First-principles data

When Li3GeBO5 (P21/c) is calculated with B3LYP, the total magnetic moment per atom is 0.00 Bohr magnetons per atom.
Experiment gives ZrBr2 (phase not stated) a density of 5 g/cm³. We ran HSE06+D3 on hexagonal ZrBr₂ (P6₃/mmc, hexagonal) and found that its calculated E_g^dir is 1.90 eV, its calculated E_g (with SOC) is 1.00 eV, its density ρ is 5.94 g/cm3 and its energy relative to the most stable decomposition products is -88 meV per atom.
When the (011) surface of HfTi3O8 (C222) is calculated with r2SCAN+rVV10, the surface energy per unit area is 1.24 J/m^2.
We ran r2SCAN+rVV10 on hexagonal RbCuTe (P6₃/mmc, hexagonal) and found that its shear modulus is 21 GPa and its modulus of elasticity is 53 GPa.
We ran r2SCAN meta-GGA on triclinic Al₂Si₂B₂O₅N₂(PO₄)(OH) (P1, triclinic) and found that its total magnetic moment per atom is 0.00 Bohr magnetons per atom.
When monoclinic BeSiAsP (Cc, monoclinic) is calculated with r2SCAN meta-GGA, the volume per atom is 17.8 A^3/atom.
We ran r2SCAN meta-GGA on trigonal Mg₇O₆F₂ (P-3m1, trigonal) and found that its calculated VBM–CBM gap is 5.72 eV.
We ran r2SCAN meta-GGA on tetragonal Ba₂LaV₂O₇ (I4/mmm, tetragonal) and found that its total magnetic moment per atom is 0.00 Bohr magnetons per atom.
We ran r2SCAN meta-GGA on LiCuZnGeO4 (Pc) and found that its ΔH_f is -1.59 eV/atom.
We ran r2SCAN meta-GGA on monoclinic Ta₂₀Ir₃Ga₇ (Pm, monoclinic) and found that its volume per atom is 16.6 A^3/atom.
When orthorhombic MoO₃(0 1 0) surface (P2₁2₁2₁, orthorhombic) (on: anion) is calculated with r2SCAN meta-GGA, the adsorption energy of atomic hydrogen on a surface anion is -0.70 eV.
When orthorhombic In₂SbAs (P2₁2₁2₁, orthorhombic) is calculated with r2SCAN+rVV10, the volume per atom is 30.7 A^3/atom.
In the lab, CuCrO2 (R-3m) shows an ordered moment of 2.8 μB (single crystal, for Cr, 5 K, neutron diffraction). We ran r2SCAN+U on mcconnellite (CuCrO₂) and found that its highest magnetic moment on any atom is 2.44 μB, its saturation magnetisation μ_0M_s is 0.00 T and its energetic preference for ferromagnetism over the lowest-lying alternative ordering is -4 meV per magnetic atom.
When orthorhombic BaSiO₃ is calculated with HSE06 hybrid DFT, the calculated VBM–CBM gap is 6.35 eV.
When InCl (P213) is measured, the density is 4180 kg/m³ (298 K) and the cohesive energy is 2.95 eV per atom. When orthorhombic InCl (Ibam, orthorhombic) is calculated with r2SCAN+rVV10, the density ρ is 4.46 g/cm3 and the cohesive energy E_c is 2.96 eV/atom.
We ran r2SCAN+rVV10 on NiPtSiP2Se (Pca21) and found that its shear modulus is 104 GPa and its modulus of elasticity is 254 GPa.
When orthorhombic PdSnTe (Pbca, orthorhombic) is calculated with r2SCAN meta-GGA, the ΔH_f is -0.45 eV/atom.
We ran r2SCAN meta-GGA on monoclinic Sc₂Hf₃N₆ (C2/m, monoclinic) and found that its ΔH_f is -1.94 eV/atom.
When MnFe3Pd4 (P4mm) is calculated with r2SCAN meta-GGA (remark: the magnetic order is undecided), the total magnetic moment per atom is 0.00 Bohr magnetons per atom.
When monoclinic AgCu₂TaTe₂S₂ (P2, monoclinic) is calculated with r2SCAN meta-GGA, the ΔH_f is -0.51 eV/atom.
When monoclinic NaSc₃₀Se₄₅ (C2/m, monoclinic) is calculated with r2SCAN meta-GGA, the ΔH_f is -1.92 eV/atom.
When orthorhombic LiTi₂N₃ (Fddd, orthorhombic) is calculated with r2SCAN meta-GGA, the calculated E_g^dir is 0.16 eV.
We ran r2SCAN meta-GGA on monoclinic GdY₂Sc₃O₆(O₂)₃ (Cm, monoclinic) and found that its volume per atom is 11.8 A^3/atom.
We ran r2SCAN meta-GGA on the neutral zinc vacancy (VZn) in tetragonal ZnGa₄As₄Te (I-4, tetragonal) and found that its ΔM_tot per vacancy is 0.00 μB.